DFT-PBEsol gives ZnCdMgO$_{3}$ [P3m1] (remark: doubtful) a hole conductivity effective mass (directional harmonic mean) of 0.408 m_e. DFT-PBE predicts that a (11-20)-oriented surface of AlScN$_{2}$ [R-3m] (4.6 Å film) has a surface energy of 2.8 J/m². PET-OMAD-S (machine-learned potential) predicts that ZrHf$_{5}$N$_{6}$ [C2/m] has an arithmetic mean of the Voigt and Reuss shear moduli of 153.2 GPa, an E$_{VRH}$ of 384.4 GPa and a ν (Hill average) of 0.255. DFT-PBEsol gives Ge$_{2}$STe [Cm] (under -2% of biaxial strain in the (100) plane ({0001} on the underlying hexagonal axes)) a lattice parameter a of 7.254 Å, a lattice constant b of 3.902 Å and a length of lattice vector c of 6.664 Å. DFT-r2SCAN gives ZnO [F-43m] a calculated bandgap of 1.1 eV. In the lab, it shows a band gap of 3.27 eV (zinc blende). WC predicts that a (100)-oriented surface of ThCr2Si2-type Pd$_{2}$LaAs$_{2}$ (8.7 Å film) has a work function of 3.9 eV. PET-OMat-S (machine-learned potential) predicts that a (110)-oriented surface of monoclinic Cr$_{3}$Se$_{4}$ (7.0 Å film) has a surface energy of 0.5 J/m². HSE06@PBE predicts that a neutral Te vacancy in Mo2Se3Te [P3m1] (24-atom cell) has a calculated max. energy gap near E$_{F}$ of 0.809 eV and a calculated energy gap between occupied and unoccupied states of 0.809 eV. Measurements on Mo2Se3Te (alloy, P63/mmc) find an optical gap of 1.42 eV (1 layer, photoluminescence peak). PBE+D3(BJ) predicts that Cl$_{S}$ (next to 3 Sb) in a sheet of Bi$_{2}$Sb$_{2}$S$_{3}$Te$_{3}$ (1 in 6) has a work function of 4.4 eV. DFT-PBEsol gives Ga at the Ti position (Ga_Ti) in a sheet of ZrTiP2Cl2 (substituted fraction x = 1/6) a calculated max. energy gap near E$_{F}$ of 0.993 eV and a calculated energy gap between occupied and unoccupied states of 0.109 eV. r²SCAN+D3(BJ) predicts that a 2D sheet of BiSb$_{3}$Se$_{4}$Te$_{2}$ [Pm] (2 layers) (remark: doubtful) has a valence band maximum below the vacuum level of 5.5 eV. DFT (LDA) predicts that NiCoSi$_{4}$ [P4/mmm] has an average DOS within approximately ±0.4 eV of the Fermi level of 0.208 states/eV per atom. PBEsol+D3 predicts that a sheet of PbCdTe2 [R3m] (1 layer) (remark: doubtful) has a valence band maximum below the vacuum level of 5.3 eV. MACE-MPA-0 (machine-learned potential) predicts that LaB$_{2}$O$_{4}$Br [P-1] has an atomic volume of 15 Å³ per atom. DFT (LDA) predicts that a neutral W vacancy in Ta2WMoN4 [P-6m2] (32-atom cell) has an average DOS within approximately ±0.4 eV of the Fermi level of 0.368 states/eV per atom. r²SCAN+SOC gives a (010)-oriented surface of NiPtSi$_{2}$ [Pmc2$_{1}$] (17.3 Å film) a calculated bandgap of 0.0 eV. DFT-PBEsol gives a neutral S vacancy in zinc-blende CdS [F-43m] (32-atom cell) a calculated max. energy gap near E$_{F}$ of 1.792 eV and a calculated energy gap between occupied and unoccupied states of 1.792 eV. In experiments on undoped CdS (cubic, F-43m), the band gap is 2.41 eV. HSEsol predicts that the (100) surface of LiCuO2 [C2/m] (5.0 Å film) (remark: doubtful: the step to a band edge, which was taken from another method's bands, may not hold here) has a valence band maximum below the vacuum level of 7.7 eV. DFT-PBE predicts that Ag$_{Al}$ in CuAl [P4/mmm] (1 in 16) has an average DOS within approximately ±0.4 eV of the Fermi level of 0.261 states/eV per atom. DFT-r2SCAN gives neutral V$_{I}$ in Cs$_{2}$SnI$_{6}$ (cesium tin(IV) iodide) [Fm-3m] (36-atom cell) an average displacement of first-nearest-neighbor atoms away from the defect site of 0.269 Å and a largest host-atom relaxation distance of 0.269 Å. DFT-PBEsol gives CrKSbAsS$_{7}$ [P1] a formation enthalpy of -0.4 eV atom⁻¹. PET-MAD-S 1.6 (machine-learned potential) predicts that a neutral Pt interstitial in Sn3PtSe8 [P2/m] (24-atom cell, from the pure elements) (remark: doubtful: it includes the strain energy of another functional's geometry) has an E$_{f}$ of 1.2 eV. DFT-PBE gives neutral V$_{S}$ (site 1 of 6) in Zn$_{2}$Cd$_{3}$MgS$_{6}$ [P3m1] (36-atom cell, from the pure elements) an E$_{f}$ of 2.9 eV. DFT-PBEsol predicts that SnInAg$_{9}$Au [Pm] has an average DOS within approximately ±0.4 eV of the Fermi level of 0.290 states/eV per atom. r²SCAN+D3(BJ)-ATM predicts that a 2D slab of WVS4 [C2/m] (number of layers: 2) has a cleaving energy of 0.4 J/m². GFN1-xTB (tight binding) predicts that Si$_{15}$Sb [F-43m] has a calculated energy gap between occupied and unoccupied states of 0.000 eV. DFT-PBE gives MnVB [Fmmm] an average DOS within approximately ±0.4 eV of the Fermi level of 0.901 states/eV per atom, a spin polarisation near the Fermi level of 1.66 % and a largest local spin magnetic moment μ$_{spin}$ of 0.307 μ_B. rev-vdW-DF2 predicts that a 2D sheet of 3R-niobium diselenide [R3m] (1 layer) (remark: doubtful: the k-mesh, or the interpolation on it, may be too coarse) has an average DOS within approximately ±0.2 eV of the Fermi level of 0.920 states/eV per atom. DFT-r2SCAN predicts that In$_{2}$AgLi$_{2}$ [R3m] has a lattice parameter a of 4.739 Å and a length of lattice vector c of 14.67 Å. PET-OMat-S (machine-learned potential) predicts that the (001) surface of Ag2CuAl2 [C2/m] (9.3 Å film) has a surface energy of 1.0 J/m². DFT-PBEsol gives C$_{N}$ (next to 4 Ga) in Ga$_{2}$InN$_{3}$ [P6$_{3}$mc] (5.56% C) a lattice parameter a of 3.294 Å, a length of lattice vector c of 16.30 Å, a ⟨d⟩ from the doped site to its 4 NNs of 1.983 Å and a relative change in mean atomic volume of 0.534 %. DFT-PBEsol predicts that a (110)-oriented surface of zinc-blende mercury telluride (4.7 Å film) has a valence band maximum below the vacuum level of 5.1 eV. Experimentally, HgTe (F-43m) has an ionisation energy of 5.5 eV (photoelectric threshold).